First-principles data

Within DFT (PBEsol), FeCoTe2 in Imm2 (biaxial ε_∥ = +2.4%, (001) plane) is found to have an average volume per atom of 18 Å³/atom.
Ta in Fm$\bar{3}$m was studied in DFT-LDA, where its average volume per atom equals 18 Å³/atom. In the lab, Ta (P-421m) shows a volume of 18.44 Å³/atom (295 K, diffraction).
Cs$_4$HfSnI$_{12}$ in R$\bar{3}$m was studied in DFT (PBE), where its average volume per atom equals 48 Å³/atom.
TaW$_2$Mo$_2$ in C2/m (-0.8% biaxial strain in the (001) plane) was studied in PET-OMat-S (machine-learned potential), where its average volume per atom equals 16 Å³/atom.
Within DFT (PBEsol), W$_4$Mo$_2$Ir$_3$Ag$_3$ in Pm (-2% biaxial strain in the (001) plane) is found to have an average volume per atom of 15 Å³/atom.
Within r2SCAN meta-GGA, NbAs in Fm$\bar{3}$m is found to have an average volume per atom of 18 Å³/atom. When NbAs (I41md) is measured, the volume is 17.39 Å³/atom (diffraction).
TaVO5 in I4mm was studied in DFT (PBE), where its average volume per atom equals 17 Å³/atom. Experimentally, TaVO5 (Pnma) has a volume of 16.19 Å³/atom (diffraction).
Within AM05, cubic perovskite BaZrO$_3$ (+3% biaxial strain in the (001) plane) is found to have an average volume per atom of 15 Å³/atom. Experiment gives unstrained BaZrO3 (Pm-3m) a volume of 14.73 Å³/atom (diffraction).
Within DFT (PBEsol), GaN in R-3m is found to have an average volume per atom of 12 Å³/atom. Experiment gives GaN (P63mc) a volume of 11.52 Å³/atom (diffraction).
SiC in P6$_3$mc (-0.8% biaxial strain in the (0001) plane) was studied in GFN1-xTB (tight binding), where its average volume per atom equals 11 Å³/atom. As measured, unstrained SiC (R3m) has a volume of 10.33 Å³/atom (diffraction).
Within MACE-MPA-0 (machine-learned potential), TaNb$_2$N$_3$ in Cmcm (Cmcm order with 33% unlike pairs) is found to have an average volume per atom of 11 Å³/atom.
Within PET-OMAD-S (machine-learned potential), ordered ScTa$_{0.5}$Nb$_{0.5}$Se$_3$ in R3 is found to have an average volume per atom of 22 Å³/atom.
Within DFT (PBEsol), CuMgSe$_2$ in R3m is found to have an average volume per atom of 23 Å³/atom.
Au$_2$AsCl in R3m was studied in DFT (PBEsol), where its average volume per atom equals 23 Å³/atom.
Within PET-OMAD-S (machine-learned potential), ordered Sn$_{0.75}$Si$_{0.25}$O$_2$ in C2/m (+1% biaxial strain in the (001) plane) is found to have an average volume per atom of 11 Å³/atom.
Within DFT (PBEsol), WMoC in I$\bar{4}$m2 (+1.6% uniaxial strain along [110]) is found to have an average volume per atom of 12 Å³/atom.
Within DFT (PBE), AlSbP$_2$Cl$_2$ in P2/m is found to have an average volume per atom of 23 Å³/atom.
InAu$_3$O$_2$ in Cmme was studied in r2SCAN+D4, where its average volume per atom equals 19 Å³/atom.
Within PBEsol+D3(BJ), InSbSe$_2$Te in R3m (+2% biaxial strain in the (0001) plane) is found to have an average volume per atom of 26 Å³/atom.
Within r2SCAN+D4, BiSbSTe2 in R3m (-1% biaxial strain in the (0001) plane) is found to have an average volume per atom of 30 Å³/atom.
Within rev-vdW-DF2, ordered Sc$_{0.5}$In$_{0.5}$N in Cmmm is found to have an average volume per atom of 12 Å³/atom.
Within DFT (PBE), CuZn4As3 in P-6m2 is found to have an average volume per atom of 18 Å³/atom.
Within r2SCAN meta-GGA, ordered Hf$_{0.5}$Zr$_{0.25}$Ti$_{0.25}$O$_2$ in Cm (-3% biaxial strain in the (010) plane) is found to have an average volume per atom of 13 Å³/atom.
Within DFT (PBE), InGaNSb in R3m (-1% biaxial strain in the (0001) plane) is found to have an average volume per atom of 22 Å³/atom.
Within SevenNet-0 (machine-learned potential), Al2InN3 in C2/m is found to have an average volume per atom of 10 Å³/atom.
Within DFT (PBE), LuNi$_4$Sn in F$\bar{4}$3m (+1% biaxial strain in the (001) plane) is found to have an average volume per atom of 14 Å³/atom. Measurements on unstrained LuNi4Sn (F-43m) find a volume of 14.18 Å³/atom (diffraction).
Within PBE+U, Sr2RuCrO6 in I4/m is found to have an average volume per atom of 12 Å³/atom.
Within DFT (PBEsol), B1 LiCl (-0.8% uniaxial strain along [001]) is found to have an average volume per atom of 16 Å³/atom. In the lab, unstrained LiCl (Fm-3m) shows a volume of 17.00 Å³/atom (diffraction).
YbPbS2 in R-3m was studied in SevenNet-0 (machine-learned potential), where its average volume per atom equals 25 Å³/atom.
PtNiGeSi in P4mm (+1.5% biaxial strain in the (010) plane) was studied in PET-OMat-S (machine-learned potential), where its average volume per atom equals 14 Å³/atom.
Within DFT (PBE), Li$_2$BiAsF$_{12}$ in P$\bar{1}$ is found to have an average volume per atom of 14 Å³/atom.
BC$_2$N in P222$_1$ (at 6 GPa) was studied in MS2, where its average volume per atom equals 6 Å³/atom.